compound	symmetry	theory	cell volume per atom [Å^3/atom]	observed
Ti2WNi	P4/mmm, #123	MACE-MPA-0 (machine-learned potential)	14.9	-
Ca2SCl2	R-3m	r2SCAN+D4	26.0	-
CdHg4Se2S3	C2, #5	BEEF-vdW	29.2	-
Fr3K2AgP2	R-3m	DFT (r2SCAN)	36.6	-
GaSiP	Cm, #8	DFT (r2SCAN)	20.2	-
HfMnRhGe	F-43m, #216	DFT (r2SCAN)	14.4	-
Ni3Fe	P4/nmm, #129	EAM (force field)	10.8	Ni3Fe (Pm-3m): volume = 11.14 Å³/atom (diffraction)
Pt6Al8Si	R-3	AM05	15.8	-